Formula; Symmetry; Case; expt.; Method; Volume [Å3/atom]
ZnThBr6; C2/m; -; -; rVV10; 32
UNI; P4/nmm; -; volume 24.43 Å³/atom (diffraction); rVV10; 24
Mo₂IrRh; P4/mmm; (001) in-plane biaxial strain of +0.8%; -; DFT-HSE06; 15
bridgmanite (MgSiO₃); -; -; volume 8.14 Å³/atom (298 K, diffraction); rigid-ion Morse (force field); 9